Computed values

compound  space group  system  functional  remark  result  expt.
Ge3Si5  Cm  +1.5% uniaxial strain along [100]  r²SCAN  -  lowest optical phonon at the zone centre (negative if imaginary) 88.01 cm⁻¹  -
2H-tungsten diselenide  P63/mmc, #194  -  rev-vdW-DF2  -  volume 21 Å³ per atom  volume = 20.26 Å³/atom (diffraction)
spinel cadmium chromite  Fd-3m, #227  -  PBE+U  -  net moment 0.9 μB per atom  -
Ta2NbC3  P-3m1  -  r²SCAN  -  density of states within about 0.2 eV of the Fermi level 0.311 states/eV per atom; shear modulus (Hill average) 226.0 GPa; Young's modulus (Hill average) 551.7 GPa; elastic constant C11 620.1 GPa; elastic constant C12 167.1 GPa; elastic constant C13 202.1 GPa  -
Na2CrO2F  P-3m1, #164  -  PBE+U  -  net moment 0.5 μB per atom  -
zinc metavanadate  C2, #5  +0.75% biaxial strain parallel to (001)  PBE  -  theoretical band gap 2.5 eV  unstrained ZnV2O6 (C2/m): band gap = 2.09 eV (powder, diffuse reflectance)
ordered Cd0.5Zn0.5S0.2Se0.8  Cm, #8  -  Stillinger-Weber (force field)  without LO-TO splitting  top optical phonon 419 cm⁻¹  -
molybdenum sulfide selenide  P-3m1, #164  -0.8% biaxial strain parallel to (0001)  GFN1-xTB (tight binding)  doubtful: it relaxed to a cell whose proportions differ from the given one's by over 8%  theoretical band gap 0.6 eV  MoSeS (P3m1): band gap = 1.96 eV (film, 1 layer, 13 K, scanning tunnelling spectroscopy)
cesium hexafluoroniobate  R-3, #148  -  HSE06@PBE  -  theoretical band gap 8.2 eV  -
ordered Sn0.5Si0.5O2  P-3m1, #164  -  rigid-ion Morse (force field)  -  volume 22 Å³ per atom  -
ordered Cs2Zn0.5Hg0.5Cl4  Pm, #6  -  PBEsol  -  volume 34 Å³ per atom  -
Pb2HfSnO6  Pmm2, #25  -  PBE  doubtful  hole mass (harmonic mean over directions) 1.709 m_e  -
ZnCdSe2  P3m1  -  TASK  -  theoretical smallest direct gap 2.084 eV  ZnCdSe2 (alloy, F-43m): band gap = 2.1 eV (experimental value quoted from Adachi's 2009 compilation)
Na2OsBr6  Fm-3m, #225  -  r²SCAN  -  density of states within about 0.2 eV of the Fermi level 0.508 states/eV per atom; spin polarisation near the Fermi level -100 %; largest spin moment on one atom 1.236 μB  -
BaAl2ZrO6  P21/m, #11  P = 3 GPa  rev-vdW-DF2  -  volume 14 Å³ per atom  -
ordered CoBr1.5I0.5  P-6m2, #187  -  SevenNet-0 (machine-learned potential)  -  lowest optical phonon at the zone centre (negative if imaginary) -33.09 cm⁻¹  -
AgAuPd2In8  P422, #89  -  PET-OMat-S (machine-learned potential)  -  energy of formation -0.2 eV per atom  -
ordered Hf0.5Zr0.5SiO4  I-4m2, #119  -2% biaxial strain parallel to (110)  PBEsol  -  mean in-plane stress, positive in tension -6.920 GPa  -
TaSbO5  I4mm, #107  -  PBE  -  lowest optical phonon at the zone centre (negative if imaginary) -148.0 cm⁻¹  -
TaZr2C2Si  P3m1, #156  -  PBEsol  -  theoretical band gap 0.0 eV  -
Li2AuAgSn2  P-6m2  -  RPBE+D3  -  theoretical band gap 0.0 eV  -
hcp copper  -  -2% biaxial strain parallel to (0001)  PBE  -  lowest optical phonon at the zone centre (negative if imaginary) 95.47 cm⁻¹  -
Al4HfZrC5  R3m, #160  (11-20) biaxial strain, ε∥ = -3%, ε⊥ = 0  SevenNet-l3i5 (machine-learned potential)  -  energy relative to the unstrained cell 30.28 meV/atom; mean in-plane stress, positive in tension -14.11 GPa  -
CuGaSiO4  C2/m, #12  -  PBEsol  -  energy of formation -1.8 eV per atom  -
mercury telluride  F-43m, #216  -  LDA  -  bulk modulus 48 GPa  bulk modulus = 43 GPa (zincblende)
Ru5Ni3Ge4  Pmm2, #25  -  vdW-DF  doubtful: it includes the strain energy of another functional's geometry  energy of formation 0.1 eV per atom  -
CoNi4Cu5  P-6m2, #187  -  EAM (force field)  -  lowest optical phonon at the zone centre (negative if imaginary) 36.12 cm⁻¹  -
ordered WS0.25Se1.5Te0.25  Cm, #8  -  PET-OMat-S+D3(BJ) (machine-learned potential)  -  energy of formation -0.5 eV per atom  -
IrCu2  I4/mmm, #139  -1.5% biaxial strain parallel to (110)  PBEsol  -  density of states within about 0.2 eV of the Fermi level 0.901 states/eV per atom; mean Fermi velocity 3.738 10⁵ m/s; energy relative to the unstrained cell 5.551 meV/atom  -
Eu8CoAl3  P63mc, #186  -  PBE+U  -  largest spin moment on one atom 6.830 μB  -
Sn3Si2GeSe12  P1  -  SevenNet-0 (machine-learned potential)  -  shear modulus (Hill average) 8.10 GPa; Young's modulus (Hill average) 21.14 GPa; Poisson's ratio (Hill average) 0.305; longitudinal speed of sound in a polycrystal 2.564 km/s; transverse speed of sound in a polycrystal 1.358 km/s; elastic Debye temperature 145.3 K  -
indium monoselenide  -  atomically thin sheet, isotropic in-plane strain of +3%  PBEsol  -  lowest optical phonon at the zone centre (negative if imaginary) 65.60 cm⁻¹  -